How well do first-principles methods describe Cs2MnSnTe4 (Fddd)?

### Volume
| source | value | notes |
|---|---|---|
| BLYP | 46.53 Å³/atom | calculated |
| MACE-MPA-0 (machine-learned potential) | 44.5 Å³/atom | calculated |
| SevenNet-0 (machine-learned potential) | 44.72 Å³/atom | calculated |
| r²SCAN+rVV10 | 41.02 Å³/atom | calculated |
| PBE | 44.15 Å³/atom | calculated |
| PBEsol | 39.49 Å³/atom | calculated |
| lab | 41.67 Å³/atom | diffraction |